hybrid DFT (HSE06) predicts that lithium on the palladium site (next to 4 Ag, 2 La and 6 Pd) in LaPd5Ag2 in C2/m (1 in every 20 substituted) (remark: doubtful: the average over energy may be far from the value at the Fermi level itself, and can even change the other way) has a density of states within about 0.4 eV of the Fermi level of 0.173 states/eV per atom.

rVV10 gives a 2D slab of HfZrNbS6 in P312 (number of layers: 2) a work function of 5.56 eV.

DFT (r2SCAN) gives the Hf3Ru2Ni(110) surface in P4/mmm (6.8 Å slab) a surface energy of 2.16 J/m2.

AM05 gives Pt substituting for Pd (4-fold site) in Pd3Te4 in I41/amd (1 in 12) a density of states within about 0.4 eV of the Fermi level of 0.561 states/eV per atom.

DFT (r2SCAN) gives the ordered InP0.8As0.2(100) surface in I-4 (9.3 Å slab) an ionization potential of 4.66 eV.

hybrid DFT (HSE06) gives beryllium on the magnesium site (4-fold site) in Mg3Nb6O11 in P-3m1 (1 in every 9 substituted) (remark: doubtful: it includes the strain energy of another functional's geometry) a substitution energy of 1.38 eV.

DFT (PBEsol) gives the PuPt2Si2(100) surface in P4/nmm (4.2 Å slab) (remark: not the ground state) a work function of 4.33 eV.

DFT (PBEsol) gives the FeIr2Rh(110) surface in Pmm2 (6.5 Å slab) (remark: not the ground state) a magnetic moment of 0.63 μB/atom.

hybrid DFT (HSE06) gives a neutral gallium monovacancy (site 3 of 6) in InGa6As6Sb in Cm (42-atom host supercell) a computed gap between filled and empty levels of 0.000 eV.

DFT (PBEsol) gives the Pd6CuZn2(100) surface in Fmmm (6.0 Å slab) a density of states within about 0.2 eV of the Fermi level of 0.759 states/eV per atom.

r2SCAN+D3(BJ) predicts that ordered Sn0.8Ge0.2Se2 in P-3m1 has a computed widest gap near the Fermi level of 0.373 eV and a computed gap between filled and empty levels of 0.373 eV.

r2SCAN+SOC gives the (111) surface of L12 TaRh3 in Pm-3m (11.1 Å film) a surface energy of 2.62 J/m2.

BLYP gives the PdCu3(100) surface in I4/mmm (3.7 Å slab) (remark: doubtful: it includes the strain energy of another functional's geometry) a surface energy of 1.20 J/m2.

SevenNet-l3i5 (machine-learned potential) gives MoCo2Cu in I4/mmm a shear modulus (Hill average) of 80.57 GPa, a Young's modulus (Hill average) of 218.2 GPa, an elastic constant C11 of 313.6 GPa, an elastic constant C12 of 233.7 GPa, an elastic constant C13 of 211.6 GPa and an elastic constant C33 of 310.6 GPa.

DFT (PBEsol) gives the La3Pt3Ni(100) surface in Imm2 (8.1 Å slab) a computed band gap of 0.00 eV.

r2SCAN+rVV10 predicts that the α-FeSi2(001) surface (15.3 Å slab) has a computed band gap of 0.00 eV. In experiments on bulk FeSi2 (β, Cmce), the band gap is 0.85 eV (direct, approximate).

MACE-MPA-0 (machine-learned potential) gives the BaFeSi3(100) surface in I4mm (6.4 Å slab) a surface energy of 0.86 J/m2.

DFT (PBEsol) gives lanthanum on the barium site (site 2 of 2) in BaSb in P-62m (1 in every 18 substituted) a computed gap between filled and empty levels of 0.000 eV.

r2SCAN+rVV10+SOC gives a neutral Zn-on-Cd antisite in CdZnTe2 in P3m1 (36-atom cell, from the pure elements) (remark: doubtful: it includes the strain energy of another functional's geometry) a formation energy of 0.01 eV.

DFT (PBEsol) predicts that thallium on the aluminum site (site 1 of 5) in ordered In0.125Ga0.25Al0.625As in Cm (1 in every 10 substituted) has a computed widest gap near the Fermi level of 0.713 eV and a computed gap between filled and empty levels of 0.713 eV.

DFT (r2SCAN) gives BaAg2GeSe4 in I222 a lattice constant a of 7.045 Å, a lattice constant b of 7.388 Å and a lattice constant c of 8.337 Å. Measurements on it find a = 7.058, b = 7.263, c = 8.253 Å (single crystal, single-crystal X-ray diffraction, on the paper's own axes).

r2SCAN+SOC gives a neutral palladium monovacancy (11-fold site) in Pd3Ni3Ag2Sn4 in P2/m (24-atom host supercell) a density of states within about 0.4 eV of the Fermi level of 0.381 states/eV per atom.

DFT (PBEsol) gives tetragonal zircon BiVO4 a computed band gap of 2.50 eV.

hybrid DFT (HSE06) gives the Pd6Ge2As(10-10) surface in P-62m (11.9 Å slab) (remark: doubtful: it includes the strain energy of another functional's geometry) a surface energy of 1.35 J/m2.